| formula | symmetry | system | experiment | method | remark | result |
|---|---|---|---|---|---|---|
| 2H-WS2 | P63/mmc | -4.5% uniaxial strain along [1-100] | unstrained WS2 (P63/mmc): volume 17.68 Å³/atom (diffraction) | rev-vdW-DF2 | - | cell volume per atom 17.5 Å³ per atom |
| rhombohedral ordered MgSe0.25Te0.75 | R3m, #160 | on the lattice of Mg4STe3 | - | r²SCAN | - | static dielectric constant ε0 7.1 |
| Hf3ZrC4 | P4/mmm | - | - | r²SCAN | - | room-temperature resistivity 15.4 μΩ cm |
| rhombohedral sodium lithium oxide (NaLi2O3) | R32, #155 | - | - | r²SCAN+D3(BJ)-ATM | - | E_f -1.31 eV per atom |
| MnFeAgAl3 | I4/mmm | - | - | AM05 | - | magnetic moment 0.38 μB/atom |
| NaRa2O6Br | Fm-3m | -1.5% biaxial strain in the (001) plane | - | PET-MAD-S 1.6+D3(BJ) (machine-learned potential) | - | ΔE vs. the undeformed cell 3.199 meV atom⁻¹; half-trace of the in-plane stress tensor (compression negative) -2.428 GPa |
| orthorhombic GaAl3P2As2 | Pmm2, #25 | at 4.5 GPa | - | HSE06 | - | calculated smallest valence-to-conduction band gap at the same k-point 2.034 eV |
| hexagonal intermetallic ScCd2 | P6/mmm, #191 | on the lattice of ScZn2 | - | GGA-PBEsol | without LO-TO splitting | highest optical phonon frequency at Γ 289 1/cm |
| hexagonal cadmium copper silicide (CdCu6Si) | P-6m2, #187 | - | - | WC | - | calculated band gap Eg 0.00 eV |
| rhombohedral Pb3PtS7Te | R3m, #160 | - | - | r²SCAN+rVV10 | - | calculated band gap Eg 0.31 eV |
| hexagonal zinc indium gallium oxide (Zn4InGaO7) | P63/mmc, #194 | - | Zn4InGaO7 (amorphous): optical gap 2.85 eV (298 K, nominal target composition, film Zn content differs, Tauc plot) | HSE06 | - | calculated band gap Eg 2.78 eV |
| LiAg3Sr4As4 | I-42m | - | - | HSE06 | - | cell volume per atom 24.4 Å³ per atom |
| β-SeO2 | - | - | - | HSE06+D3(BJ) | - | lowest Γ-point phonon frequency excluding acoustic modes (imaginary reported as negative) 42.95 1/cm |
| orthorhombic intermetallic NbRu7 | Fmm2, #42 | - | - | GFN1-xTB (tight binding) | - | lowest Γ-point phonon frequency excluding acoustic modes (imaginary reported as negative) 94.39 1/cm |
| AcSBr | P4/nmm | -1.2% uniaxial strain along [001] | - | GGA-PBEsol | - | ΔE vs. the undeformed cell 1.067 meV atom⁻¹; uniaxial stress (tension positive) -0.931 GPa |
| Hf2Pt2ZnHg | P-1 | - | - | LDA | doubtful: it includes the strain energy of another functional's geometry | mixing enthalpy with respect to Cmcm HfPtZn and Cmcm HfPtHg -9.915 meV atom⁻¹ |
| orthorhombic ruthenium platinum oxide (RuPtO4) | Cmmm, #65 | +2.4% biaxial strain in the (001) plane, other dimensions held | - | HSE06 | doubtful: the run may have ended in a false, metastable or unconverged electronic or spin state; without LO-TO splitting | highest optical phonon frequency at Γ 705 1/cm |
| Hf2WPd | P4/mmm | +4.5% uniaxial strain along [110] | - | PET-OMat-S (machine-learned potential) | - | lowest Γ-point phonon frequency excluding acoustic modes (imaginary reported as negative) 75.30 1/cm |
| Cd3Hg3Se2Te4 | Cm | +1.2% uniaxial strain along [010] | - | r²SCAN+rVV10 | - | ΔE vs. the undeformed cell 0.543 meV atom⁻¹; uniaxial stress (tension positive) 0.442 GPa |
| Rb4SSe | P4/mmm | +0.5% biaxial strain in the (001) plane | - | GGA-PBEsol | - | ΔE vs. the undeformed cell 0.169 meV atom⁻¹; half-trace of the in-plane stress tensor (compression negative) 0.159 GPa |
| monoclinic InGa2AlAsSb3 | Cm, #8 | - | - | LDA | - | average electron effective mass 0.02 m₀ |
| MgSiO3 post-perovskite | - | -1% uniaxial strain along [010] | unstrained MgSiO3 (R-3): highest zone-centre phonon 802 cm⁻¹ (powder, 293 K, Raman spectroscopy) | GGA-PBEsol | without LO-TO splitting | highest optical phonon frequency at Γ 803 1/cm |
| monoclinic intermetallic PdAu2 | C2/m, #12 | - | - | r²SCAN | - | lattice constant a 8.908 Å; unit-cell parameter b 4.079 Å; length of lattice vector c 5.726 Å; volumetric mass density 16.68 g/cm³; mean nearest-neighbor separation 2.831 Å; β angle of the conventional unit cell 106.7 ° |
| BaSe2Te | Cc | - | - | LDA | doubtful: it relaxed to a cell whose proportions differ from the given one's by over 8% | E_f -0.93 eV per atom |
| hexagonal intermetallic Ti3Ir2PtAl3 | P-62m, #189 | - | - | TM | - | cell volume per atom 15.1 Å³ per atom |
| tetragonal double perovskite Sr2ZnWO6 | - | - | Sr2ZnWO6 (Fm-3m): volume 12.59 Å³/atom (diffraction) | GGA-PBEsol | - | cell volume per atom 12.3 Å³ per atom |
| monoclinic Ag2CdGeTe2Se2 | C2, #5 | +1.5% biaxial strain in the (100) plane | - | evGW0@r²SCAN | - | calculated band gap Eg 0.52 eV |
| chalcopyrite MgSiP2 | I-42d | -2.25% uniaxial strain along [001], other dimensions held | - | GGA-PBEsol | - | ΔE vs. the undeformed cell 2.593 meV atom⁻¹; uniaxial stress (tension positive) -1.766 GPa |
| tetragonal lead cadmium mercury selenide (PbCd2Hg2Se5) | I-4m2, #119 | - | - | PET-OMat-S (machine-learned potential) | - | E_f -0.39 eV per atom |
| VTiCN | I41md | - | - | GGA-PBEsol | - | lowest Γ-point phonon frequency excluding acoustic modes (imaginary reported as negative) 201.3 1/cm |
| cubic intermetallic LiTiRhPb | F-43m, #216 | - | - | WC | doubtful | reciprocal of the direction-averaged inverse hole effective mass 0.964 m₀ |
| hexagonal calcium gold arsenide (CaAuAs) | P63mc, #186 | - | - | GGA-PBEsol | - | C44 28.30 GPa; Poisson's ratio (Hill) 0.280; longitudinal wave speed cL in a polycrystal 3.697 km s⁻¹; aggregate shear-wave velocity VS 2.044 km s⁻¹; Debye temperature from elastic wave velocities 243.1 K |